TaSnSe4 (P2/m), sheet, 2 layers by vdW-DF-C09 → mean density of states in a window of roughly ±0.2 eV centred on EF 0.412 states/eV per atom
ordered GeS0.5Se0.5, substitutional Bi impurity at the Ge site (next to 2 S and 1 Se) in a sheet, on 1 of 16 sublattice sites by DFT (PBE) (remark: doubtful) → work function 3.4 eV
NbWSe4 (Pmmn), sheet, 2 layers by DFT (PBE) → mean density of states in a window of roughly ±0.2 eV centred on EF 0.545 states/eV per atom
beta-gallium oxide (C2/m), (100) surface plane, thickness t = 11.9 Å by DFT (PBEsol) → ionization energy 7.1 eV
ScBS3 (I-4m2), (100) surface plane, thickness t = 6.8 Å by DFT (PBE) (remark: doubtful: it includes the strain energy of another functional's geometry) → surface energy 0.3 J/m²
Mg3Zn2CdO6 (Pm) by BLYP → mixing energy relative to MgZnO2 and MgCdO2 in the Pm structure 7.736 meV atom⁻¹
Zn8La4C4AsP3 (I4mm) by DFT (PBE) → mixing energy relative to Zn2LaCP and Zn2LaCAs in the P4mm structure 0.883 meV atom⁻¹
Pd2PtCo3O6 (C2/m), (100) surface plane, thickness t = 12.7 Å by DFT-LDA → work function 5.7 eV
MgZnSnO4 (Pmc21) by MACE-MPA-0 (machine-learned potential) → GH 47.27 GPa, Young's modulus (Voigt–Reuss–Hill average) 127.0 GPa, maximum phonon frequency at Γ (simulation cell) 664.7 cm^-1, Poisson's ratio (Hill) 0.344, longitudinal acoustic velocity (polycrystalline average) 6.046 km/s, S-wave velocity of the polycrystalline material 2.952 km/s
AlH3 (R-3c), (11-20) surface, 6.6 Å film by MACE-MPA-0+D3(BJ) (machine-learned potential) → surface energy 0.8 J/m²
double perovskite Cs2AgInF6 (Fm-3m), (110) surface plane, thickness t = 6.4 Å by DFT (PBEsol) → EA 3.8 eV
CsCl-type VFe, (110) surface plane, thickness t = 8.0 Å by AM05 → computed energy band gap 0.0 eV
YLuO3 (P3m1) by DFT (PBEsol) → a-axis length 3.583 Å, c-axis length 5.716 Å, density 8.148 g/cm³, average nearest-neighbour interatomic distance 2.223 Å, shortest interatomic distance d_min 2.133 Å
MgZnO2 (R3m), (11-20) surface, 6.5 Å film by HSE06@PBE → EA 3.3 eV
ZrTiSi2 (Pmc21), neutral Zr vacancy, 32-atom cell, from the pure elements by MACE-MPA-0 (machine-learned potential) → ΔEf 3.5 eV
KNdO2 (R-3m), (11-20) surface, 3.6 Å film by MACE-MPA-0 (machine-learned potential) → surface energy 0.8 J/m²
A15 triniobium aluminide, substitutional Hf impurity at the Nb site, on 1 of 24 sublattice sites by MACE-MPA-0 (machine-learned potential) → substitution energy 0.0 eV
SnSi3 (C2/m), (100) surface, 6.6 Å film, hydrogen-capped by AM05 → EA 3.5 eV
NbMo3C2N2 (P3m1), S substituting for N (next to 3 Mo and 3 Nb), under +1.2% of biaxial strain in the (0001) plane, 1 in 8 by DFT (r2SCAN) → substitution energy 1.5 eV
Sn3PbO4, neutral vacant Sn site (site 1 of 2) in a sheet, relative to the pure elements, supercell of 32 atoms by DFT (PBEsol) → ΔEf 3.0 eV
InBi, (110) film, about 10 Å thick, with P for the outermost Bi by hybrid DFT (HSE06) → EA 4.7 eV
Co2NiSi6 (I4/mmm), (100) surface plane, thickness t = 5.6 Å by DFT-LDA → computed energy band gap 0.0 eV
wurtzite zinc selenide, (10-10) surface plane, thickness t = 14.0 Å by DFT (PBE) → EA 4.1 eV [measured: ZnSe (cubic, F-43m): electron affinity = 4.09 eV]
hexagonal cadmium telluride, (10-10) surface plane, thickness t = 4.0 Å by HSE06@PBE → ionization energy 5.7 eV [measured: CdTe (F-43m): ionisation energy = 5.8 eV]
bcc molybdenum by DFT (PBEsol) → volume 15 Å³ per atom [measured: volume = 15.57 Å³/atom (diffraction)]
NbSiC2 (P6_3mc), (10-10) surface plane, thickness t = 13.9 Å by DFT (PBEsol) → work function 4.8 eV
NaC (sodium carbide) (I4_1/acd), (110) surface plane, thickness t = 9.6 Å by DFT (PBE) → surface energy 0.4 J/m²
WMoS2Te2 (Cm), atomically thin sheet, 2 layers thick by rev-vdW-DF2 → computed energy band gap 1.2 eV
Pb3Se2Te (C2/m), substitutional As impurity at the Se site (site 2 of 2), 8.33% As-doped by DFT-LDA → a-axis length 18.93 Å, b-axis lattice constant 4.341 Å, c-axis length 8.684 Å, average distance from the dopant site to its 6 nearest neighbors 2.951 Å, per-atom volume change ΔV/V0 -0.627 %
Tl3AsSe3 (thallium arsenic selenide) (R3m), neutral native Tl interstitial, relative to the pure elements, supercell of 28 atoms by DFT (PBE) → ΔEf 0.8 eV
ordered NbS0.5Se1.5 (P3m1) by PBE+D3(BJ) (remark: doubtful) → mean density of states in a window of roughly ±0.4 eV centred on EF 0.705 states/eV per atom
V2Si3C5 (P3m1), substitutional Ga impurity at the Si site (site 2 of 3), on 1 of 12 sublattice sites by DFT (r2SCAN) (remark: doubtful: it includes the strain energy of another functional's geometry) → substitution energy 1.5 eV